First-principles data

We ran HSE on CdZn$_{2}$S$_{3}$ (Cmc2$_{1}$) and found that its computed band gap is 2.9 eV.

We ran r²SCAN on HfTaB$_{4}$ (P6/mmm) and found that its computed band gap is 0.0 eV.

We ran r²SCAN on the (0001) surface of HfZrTaW3 (R3m) and found that its surface energy is 3.1 J/m2.

When ZrBi (Cmcm) is calculated with vdW-DF3-opt2, the net magnetic moment is 0.0 μB/atom.

We ran r²SCAN+rVV10 on Al$_{3}$BC$_{3}$ (P6$_{3}$/mmc) and found that its computed band gap is 2.1 eV.

We ran r²SCAN+rVV10 on Be4Te3Se (I-42m) (temperature: 300) and found that its lattice thermal conductivity in its best direction at 300 K by the Boltzmann equation in r2SCAN is 42.25 W/(m K), its mean lattice thermal conductivity with one isotope of each element at 300 K by the Boltzmann equation in r2SCAN is 62.29 W/(m K), its share of the heat-carrying phonons' scattering that is by four-phonon collisions at 300 K by the Boltzmann equation in r2SCAN is 6.5 %, its free path beyond which half of the heat is carried at 300 K by the Boltzmann equation in r2SCAN is 152.0 nm, its lattice thermal conductivity along a at 300 K by the Boltzmann equation in r2SCAN is 42.25 W/(m K) and its lattice thermal conductivity along b at 300 K by the Boltzmann equation in r2SCAN is 42.25 W/(m K).

We ran HSE on chalcopyrite ZGP and found that its lattice thermal conductivity along a at 300 K by the Boltzmann equation in HSE06 is 40.29 W/(m K), its lattice thermal conductivity along b at 300 K by the Boltzmann equation in HSE06 is 40.29 W/(m K), its lattice thermal conductivity along c at 300 K by the Boltzmann equation in HSE06 is 42.09 W/(m K), its free path beyond which half of the heat is carried at 300 K by the Boltzmann equation in HSE06 is 520.0 nm, its mean lattice thermal conductivity with one isotope of each element at 300 K by the Boltzmann equation in HSE06 is 43.98 W/(m K) and its share of the heat-carrying phonons' scattering that is by four-phonon collisions at 300 K by the Boltzmann equation in HSE06 is 8.3 %. In experiments on it, the thermal conductivity is 35 W/(m K) (single crystal, in the basal plane) and the thermal conductivity is 36 W/(m K) (chalcopyrite, single crystal, along c).

When stannite silver zinc tin sulfide is calculated with r²SCAN+rVV10, the highest vibration at Γ, without the longitudinal shift is 343 cm⁻¹, the frequency of the strongest infrared line is 326 cm⁻¹, the share of the strongest infrared line in the strength of all is 32 %, the strength of the strongest infrared line is 595 km/mol per formula unit and the strength per volume of all the infrared lines is 10.43 km/mol per Å³.

When LaPd$_{3}$Se$_{4}$ (Pm-3n) is calculated with r²SCAN+rVV10, the net magnetic moment is 0.0 μB/atom.

When CaGa$_{2}$GeN$_{4}$ (I-42m) is calculated with r²SCAN, the density is 5.14 g/cm³, the energy above competing phases is 122 meV/atom and the cohesive energy is 4.46 eV/atom.

When Ca3Ag3SiP2 (P-62m) is calculated with r²SCAN, the formation energy is -0.7 eV/atom.

We ran r²SCAN+U on spinel magnesium indium oxide and found that its lattice thermal conductivity along a at 300 K by the Boltzmann equation in r2SCAN+U is 24.78 W/(m K), its lattice thermal conductivity along b at 300 K by the Boltzmann equation in r2SCAN+U is 24.78 W/(m K), its lattice thermal conductivity along c at 300 K by the Boltzmann equation in r2SCAN+U is 24.78 W/(m K), its lattice thermal conductivity in its best direction at 300 K by the Boltzmann equation in r2SCAN+U is 24.78 W/(m K), its free path beyond which half of the heat is carried at 300 K by the Boltzmann equation in r2SCAN+U is 257.5 nm and its mean lattice thermal conductivity with one isotope of each element at 300 K by the Boltzmann equation in r2SCAN+U is 24.87 W/(m K).

When CuP$_{2}$ (copper diphosphide) (P2$_{1}$/c) is calculated with HSE06+D3, the volume is 15 Å³/atom. As measured, it has a volume of 16.14 Å³/atom (diffraction).

When the (211) surface of KB6 (Pm-3m) is calculated with r²SCAN, the work function is 3.9 eV.

We ran r²SCAN on CuGaSiSe4 (I-4) and found that its volume is 23 Å³/atom.

We ran r²SCAN on Sr4ZnIr3O12 (P-1) and found that its volume is 12 Å³/atom.

We ran r²SCAN on anti-Ruddlesden–Popper Ba4As2O (I4/mmm) and found that its net magnetic moment is 0.0 μB/atom.

We ran a calculation of the electrons' pair interaction (RPA screening on LDA's bands, with Morel-Anderson retardation) on Hf$_{2}$NiAl$_{3}$ (R-3m) and found that its Coulomb repulsion μ* for phonons of 25 meV is 0.11.

We ran time-dependent r²SCAN on Fe$_{2}$MoAl (Fm-3m) and found that its main peak of electron energy loss by TDDFT is 21.8 eV.

We ran r²SCAN on Sc3Bi2Se (P-3m1) and found that its volume is 25 Å³/atom.

We ran r²SCAN, from the optical spectrum on D03 triiron aluminide and found that its plasma energy of the free electrons is 6.48 eV.

We ran r²SCAN on Ba5Bi3O (I4/mcm) and found that its net magnetic moment is 0.0 μB/atom.

When RuIn$_{3}$ (P4$_{2}$/mnm) is calculated with r²SCAN, the lattice thermal conductivity in its best direction at 300 K by the Boltzmann equation in r2SCAN is 3.99 W/(m K).

We ran r²SCAN on Cu$_{2}$Ge (Pnma) and found that its net magnetic moment is 0.0 μB/atom.

We ran r²SCAN on the TiVCu (001) surface (P4/nmm) and found that its work function is 4.6 eV.

When ordered Bi$_{2}$Te$_{2.5}$S$_{0.5}$ (Cm) is calculated with r²SCAN+rVV10, the lattice thermal conductivity in its best direction at 300 K by the Boltzmann equation in r2SCAN is 1.42 W/(m K).

When BaCoTeO$_{6}$ (P312) is calculated with r²SCAN (remark: without scattering by spins), the lattice thermal conductivity along a at 300 K by the Boltzmann equation in r2SCAN is 2.99 W/(m K), the lattice thermal conductivity along b at 300 K by the Boltzmann equation in r2SCAN is 2.99 W/(m K), the lattice thermal conductivity along c at 300 K by the Boltzmann equation in r2SCAN is 2.14 W/(m K), the mean lattice thermal conductivity with one isotope of each element at 300 K by the Boltzmann equation in r2SCAN is 2.72 W/(m K) and the lattice thermal conductivity in its best direction at 300 K by the Boltzmann equation in r2SCAN is 2.99 W/(m K).

We ran r²SCAN on HfZr$_{2}$Cu (Cmcm) and found that its bulk modulus is 109 GPa.

When Cu$_{2}$VO$_{5}$ (P2$_{1}$/c) is calculated with r²SCAN+U, the volume is 13 Å³/atom.

When In$_{2}$GeS (I-42d) is calculated with strained cells' levels (r²SCAN, without spin-orbit coupling), the holes' deformation potential is 1.0 eV.

When the InSbTe$_{3}$ (01-18) surface (R3m) is calculated with r²SCAN+rVV10, the surface energy is 0.3 J/m2.

When Cu$_{2}$MnAl Heusler alloy is calculated with r²SCAN, the share of the positive part of the expansion at 300 K that modes with a negative Grüneisen parameter cancel, by r2SCAN is 0.00 % and the mean linear thermal expansion at 300 K in the full quasi-harmonic approximation by r2SCAN is 15.6 10⁻⁶/K.